DFT results

Task: estimate the HSE result for zinc-blende gallium(III) nitride (F-43m, #216).
Answer: average volume per atom 11 Å³ per atom
As measured, GaN (P63mc) has a volume of 11.52 Å³/atom (diffraction).

Task: estimate the r2SCAN+rVV10 result for defect chalcopyrite CdIn2Te4 (I-4).
Answer: bulk modulus 29 GPa

Q: What does r2SCAN+rVV10 give for La6Sn3O2 (Cmmm, #65)?
A: The formation energy per atom is -1.6 eV atom⁻¹.

Task: estimate the the study of adsorption in HSE06 (starting from r2SCAN's structures) result for the (102) surface of SrLaCu4 (Pmmm).
Answer: E_ads of COOH (HSE06) -1.50 eV, E_ads(COOH) − E_ads(HCOO) (HSE06) 1.486 eV and E_ads of HCOO (HSE06) -2.98 eV

Q: What does r2SCANh give for Hg2GeTe4 (I-4)?
A: The average volume per atom is 33 Å³ per atom.

Q: What does the study of doping limits (r2SCAN, against HSE06's band edges) give for DyNbO4 (I41/a)?
A: The p-type doping limit above the VBM is 1.37 eV.

Q: What does HSE give for CuRhSnS4 (P4122, #91)?
A: The average volume per atom is 19 Å³ per atom.

Q: What does r²SCAN give for SrRhBi (Pnma, #62)?
A: The bulk modulus is 70 GPa.

Q: What does r²SCAN give for Sc7W12ReO48 (P1, #1)?
A: The D_calc is 4.64 g/cm³, the E_hull (compound itself excluded from the hull) is 27 meV per atom and the cohesion energy is 6.61 eV atom⁻¹.

Q: What does r²SCAN give for NbFeB3 (Cmcm, #63)?
A: The formation energy per atom is -0.5 eV atom⁻¹.

Q: What does r2SCAN+rVV10 give for GeIrSe (P21, #4)?
A: The shear elastic modulus is 95 GPa and the Young modulus is 236 GPa.

Task: estimate the r²SCAN result for Sn5W8O22 (P63/m).
Answer: bulk modulus 73 GPa

Q: What does r²SCAN give for KCu4Se3 (P4/mmm, #123)?
A: The net magnetic moment μ is 0.0 μB/atom.

Task: estimate the r²SCAN result for the (12-32) surface of LiTi2Ir3 (P-3m1).
Answer: surface formation energy 2.8 J/m²

Q: What does r2SCAN+rVV10 give for CsBaVSe4 (P21/m, #11)?
A: The average volume per atom is 33 Å³ per atom.

Task: estimate the r²SCAN result for a (100)-oriented surface of CaIrGe2 (Immm, #71).
Answer: surface formation energy 1.1 J/m²

Q: What does r²SCAN give for CuSi (Immm, #71)?
A: The formation energy per atom is 0.1 eV atom⁻¹.

Task: estimate the r²SCAN result for a (102)-oriented surface of ScIrIn5 (P4/mmm, #123).
Answer: workfunction 4.2 eV

Q: What does GGA-PBEsol give for Ti2NbBi (P4/mmm)?
A: The shear elastic modulus is 63 GPa and the Young modulus is 163 GPa.

Q: What does HSE06, as a correction to r2SCAN+rVV10 give for a (001)-oriented surface of scheelite-type strontium tungstate?
A: The HSE06-calculated ionization energy (IE) is 8.34 eV and the electron affinity χ of the lowest-energy surface calculated with HSE06 is 2.28 eV.

Q: What does r²SCAN give for a (31-2)-oriented surface of Sm2PdGa3 (Cm, #8)?
A: The surface formation energy is 1.1 J/m².

Task: estimate the r2SCAN+rVV10 result for ZrSnO4 (I41/a, #88).
Answer: average volume per atom 11 Å³ per atom

Q: What does r2SCAN+rVV10 give for HfTeS (P3m1, #156)?
A: The exfoliation energy normalised by in-plane area is 18.3 meV/Å^2.

Task: estimate the r²SCAN result for MnAs3 (Im-3).
Answer: average volume per atom 21 Å³ per atom